Calculated properties

r²SCAN+SOC gives a neutral Si monovacancy (next to 5 Pt, 2 Si and 1 Ti) in monoclinic TiPt3Si3Ge [Pm] (32-atom supercell, referenced to the pure elements) (remark: doubtful: it includes the strain energy of another functional's geometry) a formation enthalpy of 0.7 eV.
HISS predicts that orthorhombic CoPt3Ni3 [Imm2] has a D(E) averaged from about 0.4 eV below to about 0.4 eV above EF of 0.297 states/eV per atom, a spin polarisation in the vicinity of the Fermi level of -23.50 % and a largest local spin magnetic moment μ_spin of 2.419 Bohr magnetons.
vdW-DF-cx gives the (11-20) surface plane of rhombohedral ordered Mg0.25Hg0.5Zn0.25Te [R3m] (4.5 Å thick layer) an electron affinity (EA) of 3.2 eV.
HISS gives a 2D form of Ta2WMo2S10 a theoretical max. energy gap near EF of 1.297 eV and a theoretical gap between the highest occupied and lowest unoccupied levels of 0.000 eV.
PBEsol gives Ca6Pd2Ge [P-62m] a formation energy per atom of -0.5 eV per atom.
r2SCAN predicts that the (010) surface plane of orthorhombic HfPtSi2 [Pmn21] (17.1 Å thick layer) (remark: doubtful) has a D(E) averaged from about 0.2 eV below to about 0.2 eV above EF of 0.326 states/eV per atom.
r²SCAN+D4 gives Sb incorporated on the Se sublattice (site 2 of 4) in monoclinic silicon diselenide [P21/c] (1 out of 16) a total magnetization of the cell of 1 Bohr magnetons and a largest local spin magnetic moment μ_spin of 0.331 Bohr magnetons.
HSE06 predicts that the (001) surface plane of monoclinic Ca2RhF8 [C2/m] (8.5 Å thick layer) has a magnetic moment of 0.1 μ_B/atom.
PET-OMAD-S (machine-learned potential) predicts that a neutral Ga vacancy (site 2 of 3) in InGa5As6 [P-4m2] (24-atom cell, from the pure elements) has a formation enthalpy of 3.1 eV.
LDA gives Ba2VN3 [Cmce] (remark: doubtful: it includes the strain energy of another functional's geometry) a formation energy per atom of -1.3 eV per atom.
SevenNet-l3i5 (machine-learned potential) predicts that the (100) surface of BaCuBSe3 [C2/m] (15.4 Å film) has a surface formation energy of 0.2 J/m^2.
PBEsol predicts that a neutral Au vacancy in Ba2AuSb [P4/mmm] (32-atom cell) has a D(E) averaged from about 0.4 eV below to about 0.4 eV above EF of 0.398 states/eV per atom.
r2SCAN gives the (100) surface plane of tetragonal LaIr2SnSb [P4/nmm] (4.4 Å thick layer) (remark: doubtful) a D(E) averaged from about 0.2 eV below to about 0.2 eV above EF of 0.442 states/eV per atom.
r²SCAN+D3(BJ) predicts that a 2D form of trigonal scandium(III) selenide [P-3m1] (number of layers: 2) has an electron affinity (EA) of 5.0 eV.
r²SCAN+SOC predicts that tetragonal MgLaSi2 [I41/amd] has a D(E) averaged from about 0.4 eV below to about 0.4 eV above EF of 0.245 states/eV per atom.
MACE-MPA-0 (machine-learned potential) gives a neutral C monovacancy in orthorhombic RbCO2 [Pbam] (32-atom supercell, referenced to the pure elements) a formation enthalpy of 3.3 eV.
r²SCAN+SOC predicts that the (001) surface plane of orthorhombic Y2InN [Cmcm] (12.0 Å thick layer) (remark: doubtful: it includes the strain energy of another functional's geometry) has a surface formation energy of 1.0 J/m^2.
HSE06 gives neutral Pb on the S site (site 1 of 3) in orthorhombic ordered PbS0.875Se0.125 [Cmmm] (32-atom supercell, referenced to the pure elements) (remark: doubtful: it includes the strain energy of another functional's geometry) a formation enthalpy of 3.5 eV.
AM05 gives the (101) surface plane of tetragonal TiPtAu [P4/nmm] (9.3 Å thick layer) (remark: doubtful: it includes the strain energy of another functional's geometry) a surface formation energy of 2.5 J/m^2.
PBEsol+DMFT predicts that cubic TaFe4Zn [F-43m] has a largest paramagnetic-state d-shell local moment at long times of 0.990 Bohr magnetons and a max. instantaneous d moment of 1.996 Bohr magnetons.
MACE-MPA-0+D3(BJ) (machine-learned potential) predicts that neutral H at an interstitial site in monoclinic ordered K1.5Na0.5ZnSn [Pm] (32-atom supercell, referenced to the pure elements) has a formation enthalpy of 0.0 eV.
r2SCAN gives the (001) surface of Ba2Pb [Pnma] (15.9 Å film) an E_vac − EF of 2.7 eV.
HSE06 predicts that a neutral O monovacancy (site 4 of 8) in monoclinic Cd3Ga2HfO8 [Cm] (cell size N_atoms = 28) has an average outward breathing displacement of the defect's nearest neighbours of 0.228 Å and a maximum host-atom displacement of 0.335 Å.
PBEsol predicts that tetragonal Ta8V3Mo [I4mm] has a compression modulus of 208 GPa.
r²SCAN+SOC gives the (110) surface of Ba2Ca3Ag2 [C2/m] (4.2 Å film) an E_vac − EF of 2.4 eV.
r2SCAN predicts that a neutral Br monovacancy in a sheet of AgBrCl (cell size N_atoms = 36) has a D(E) averaged from about 0.4 eV below to about 0.4 eV above EF of 0.750 states/eV per atom.
r²SCAN+D3(BJ)+SOC gives neutral Ru on the Ga site in tetragonal YRu2Ga2B [P4/mmm] (cell size N_atoms = 24) a D(E) averaged from about 0.4 eV below to about 0.4 eV above EF of 0.443 states/eV per atom.
PBEsol+DMFT predicts that Se incorporated on the Cl sublattice (1-fold site) in monoclinic Rb2PdHg2Cl8 [C2/m] (1 out of 16) has a largest paramagnetic-state d-shell local moment at long times of 0.249 Bohr magnetons and a max. instantaneous d moment of 0.941 Bohr magnetons.
r2SCAN predicts that trigonal InSnBi [P3m1] has a D(E) averaged from about 0.2 eV below to about 0.2 eV above EF of 0.517 states/eV per atom and a Fermi-surface average of vF of 11.20 10⁵ m/s.
PBEsol gives zincblende mercury selenide [F-43m] a volume of 29 Å^3/atom. In the lab, it shows a volume of 27.98 Å³/atom (diffraction).
PBEsol+D3(BJ) predicts that monoclinic Sr2PbSnO6 [P21/c] has a hole effective mass (harmonic mean over directions) of 2.066 m_e.
rev-vdW-DF2 predicts that neutral H at an interstitial site in cubic PdCu4In [F-43m] (24-atom supercell, referenced to the pure elements) (remark: doubtful: it includes the strain energy of another functional's geometry) has a formation enthalpy of 0.4 eV.